Compound; Space group; Case; Method; Remark; Result; expt.
L12 CoNi₃(111) slab; Pm3̄m, No. 221; -; r²SCAN; -; ΔE_F* (r2SCAN) -0.592 eV; -
FeAl31Bi16Sb16; C2; -; r²SCAN+rVV10; -; formation enthalpy -0.1 eV/atom; -
Sc₂PtSn; P2₁/m, No. 11; -; r²SCAN+rVV10; -; "elongation of the equilibrium crystal habit 1.13; flatness of the crystal's equilibrium form 1.053; largest {hkl} Wulff area fraction 27 %; weighted surface energy of the Wulff shape 1.35 J/m^2; formation energy of a 5 nm nanoparticle -0.822 eV/atom; ECS sphericity 0.91"; -
Zr3N2; R-3c; (01-12) surface; r²SCAN; on (01−12), O next to Zr, H to N; H₂O dissociated-state energy with the fragments next to each other (r2SCAN meta-GGA) -1.23 eV; -
Sr2Au3Sn; Pmm2; -; r²SCAN+rVV10; -; calculated band-gap energy 0.0 eV; -
BaLaGa₃O₇; Cmm2, No. 35; -; r²SCAN; -; average volume per atom 15 Å3/atom; -
AgPtAsS₂; Cmc2₁, No. 36; -; HSE06; -; calculated minimum direct energy gap 1.14 eV; -
ZrNi₄In; F4̄3m, No. 216; -; r²SCAN; -; "site magnetic moment (max.) 0.08 μB; net magnetization 0.03 T; unsigned degree of spin polarisation at EF 19 %"; -
Y2C electride; R-3m; -; optB86b-vdW; -; average volume per atom 22 Å3/atom; volume = 22.71 Å³/atom (diffraction)
tetragonal Ta₅Si₃(213) slab; -; -; r²SCAN; -; surface energy γ 2.5 J/m^2; -
chalcopyrite MgSiAs₂; -; -; HSE06+D3; -; average volume per atom 22 Å3/atom; -
CaBi₂O₆; P3̄1m, No. 162; -; r²SCAN; -; "volumetric mass density 6.94 g/cc; ΔE vs. competing phases 28 meV per atom; atomization energy per atom 4.11 eV/atom"; -
Y₂₄Cu₇VO₄₈; P1, No. 1; -; r²SCAN+U; -; formation enthalpy -3.2 eV/atom; -
V₆MnGa(0001) slab; R3̄m, No. 166; -; r²SCAN; -; surface energy γ 2.5 J/m^2; -
Heusler LiNi₂Sn; -; -; r²SCAN; -; K0 123 GPa; -
Sc₃Zr₂In₃; Immm, No. 71; -; r²SCAN; the magnetic order is undecided; magnetic moment 0.0 Bohr magnetons per atom; -
thio-LISICON Li₄GeS₄; -; -; r²SCAN+rVV10; -; "modulus of elasticity in shear 18 GPa; Young modulus 46 GPa"; -
La₂MgPd₂(100) slab; P4/mbm, No. 127; -; r²SCAN; -; E_vac − EF 3.2 eV; -
La5Bi4Se; Immm; -; r²SCAN+rVV10; -; magnetic moment 0.0 Bohr magnetons per atom; -
orthorhombic Ni₃(AsO₄)₂; -; -; r²SCAN; the magnetic order is undecided; magnetic moment 0.2 Bohr magnetons per atom; -
RhTe₇Se₃₂(100) slab; P1, No. 1; -; r²SCAN+rVV10; -; surface energy γ 0.1 J/m^2; -
PbGeS₂; Pmc2₁, No. 26; -; HSE06; -; "calculated minimum direct energy gap 1.81 eV; calculated Eg (with SOC) 1.09 eV"; -
V2O5; C2/m; Ti on V's site; r²SCAN+rVV10, against HSE06's band edges; -; "donor energy level below the bottom of the conduction band 1.67 eV; EA − EV 1.47 eV; deepest defect transition level, from the nearer of the VBM and CBM 1.47 eV"; -
LiZnSb(331) slab; F4̄3m, No. 216; -; r²SCAN; -; surface energy γ 0.4 J/m^2; -